DFT-LDA gives Pb₂TiMnO₆ [#123] (-1.6% axial strain in the [110] direction) an average volume per atom of 11 Å^3/atom.
SevenNet-l3i5 (machine-learned potential) predicts that Al₃As₂Sb [#44] (under biaxial strain of -1% in the (001) plane) has an average volume per atom of 26 Å^3/atom.
DFT (PBE) predicts that Ba3C [P63/mcm] (+0.5% biaxial strain in the (0001) plane) has an average volume per atom of 49 Å^3/atom.
PET-OMat-S (machine-learned potential) predicts that MoSnS₄ [#65] has an average volume per atom of 22 Å^3/atom.
PET-MAD-S 1.6 (machine-learned potential) predicts that HfSnSe₄ [#31] (at 20 GPa) has an average volume per atom of 21 Å^3/atom.
optB88-vdW gives Nb [#229] (under biaxial strain of -1% in the (001) plane) an average volume per atom of 18 Å^3/atom. Measurements on unstrained Nb (Im-3m) find a volume of 18.07 Å³/atom (diffraction).
r2SCAN meta-GGA predicts that Ba₂ZrTiO₆ [#123] (+2% axial strain in the [001] direction) has an average volume per atom of 14 Å^3/atom.
MACE-MPA-0 (machine-learned potential) predicts that Ta3Mo3Co7 [R3m] has an average volume per atom of 13 Å^3/atom.
GFN1-xTB (tight binding) gives CoNiSi₂ [#26] (at 12 GPa) an average volume per atom of 12 Å^3/atom.
DFT (PBEsol) predicts that Cs₂O₆IBr [#8] has an average volume per atom of 20 Å^3/atom.
PET-OMAD-S+D3(BJ) (machine-learned potential) gives ordered Sb₂S₁.₅Se₁.₅ [#6] (under biaxial strain of +1.2% in the (001) plane) an average volume per atom of 23 Å^3/atom.
DFT (PBEsol) predicts that Al₇N₂P₃As₂ [#8] (at 6 GPa) has an average volume per atom of 17 Å^3/atom.
PBE+U gives Ni3Bi4O6F6 [I-43m] an average volume per atom of 15 Å^3/atom.
PBE+D3(BJ) gives VMoS2Se2 [P-6m2] (at 3 GPa) an average volume per atom of 17 Å^3/atom.
DFT (PBE) predicts that TiSiC₂ [#160] (+1.6% axial strain in the [0001] direction) has an average volume per atom of 12 Å^3/atom.
DFT (PBE) predicts that ordered Sn₀.₇₅Ge₀.₂₅O₂ [#65] (-2% axial strain in the [001] direction) has an average volume per atom of 12 Å^3/atom.
PET-OMat-S (machine-learned potential) gives TaVSe5 [I4mm] (at 2 GPa) an average volume per atom of 36 Å^3/atom.
DFT (PBEsol) predicts that Ru2AsSe [Pmm2] has an average volume per atom of 17 Å^3/atom.
PET-OMat-S (machine-learned potential) gives Co₄B₃ [#15] an average volume per atom of 8 Å^3/atom.
PET-MAD-S 1.6 (machine-learned potential) gives Hf₃AuZn₂ [#164] an average volume per atom of 18 Å^3/atom.
rigid-ion Morse (force field) predicts that ZrSn₃O₈ [#115] has an average volume per atom of 14 Å^3/atom.
DFT (PBEsol) gives Ta₂O₅ [#55] an average volume per atom of 17 Å^3/atom. Measurements on Ta2O5 (Pmmm) find a volume of 12.73 Å³/atom (diffraction).
MACE-MPA-0 (machine-learned potential) gives LiSbO₃ [#148] an average volume per atom of 12 Å^3/atom. Experimentally, LiSbO3 (Pnna) has a volume of 10.78 Å³/atom (diffraction).
DFT (PBEsol) gives MgNiF₄ [#65] an average volume per atom of 11 Å^3/atom.